RuHfSr3O7 (No. 107) by r2SCAN (remark: doubtful: it includes the strain energy of another functional's geometry) → formation energy -2.9 eV per atom
Bi2PbTe4, nanosheet by HSE06 → calculated smallest direct gap 1.667 eV
SnZnLa2O6 (No. 225) by PBEsol → formation energy -2.5 eV per atom
CuNbO3 (C2/m) by PBE+D2 (remark: doubtful: it includes the strain energy of another functional's geometry) → formation energy -1.9 eV per atom
SrFI (P4/nmm) by PBE (remark: without LO-TO splitting) → highest zone-center phonon 292 cm⁻¹
Ag2SrSi2 (No. 139) by PBEsol → lattice constant a 4.340 Å, lattice constant c 10.37 Å, density 6.112 g/cm³, mean distance to the nearest neighbour 2.629 Å, shortest distance from Sr to its first shell of neighbours 3.284 Å, longest distance from Sr to its first shell of neighbours 3.381 Å; vs experiment: a = 4.383, c = 10.464 Å (X-ray powder diffraction), density 5.94 g/cm³ (ThCr2Si2 type, X-ray density, X-ray diffraction)
Rb2TiCl4Br2 (Imm2) by PET-OMAD-S (machine-learned potential) → lowest optical phonon at the zone centre (negative if imaginary) 22.62 cm⁻¹
Ni4Co2PtMn (No. 25) by PET-OMat-S (machine-learned potential) → shear modulus (Hill average) 84.93 GPa, Young's modulus (Hill average) 218.4 GPa, Poisson's ratio (Hill average) 0.286, longitudinal speed of sound in a polycrystal 5.146 km/s, transverse speed of sound in a polycrystal 2.817 km/s, elastic Debye temperature 412.1 K
MnZnTe2 (No. 47), (010)-plane biaxial strain: +1.5% by optB88-vdW → density of states within about 0.4 eV of the Fermi level 0.248 states/eV per atom, largest spin moment on one atom 4.164 μB, energy relative to the unstrained cell 3.598 meV/atom, mean in-plane stress, positive in tension 1.450 GPa
Ti2ZrTaSi8 (No. 38) by PET-MAD-S 1.6 (machine-learned potential) → bulk modulus 136 GPa
Pb2SiC (No. 8) by LAK → calculated band gap 0.0 eV
MgSnO2 (No. 99) by PBEsol+D3 (remark: doubtful) → hole mass (harmonic mean over directions) 1.699 m_e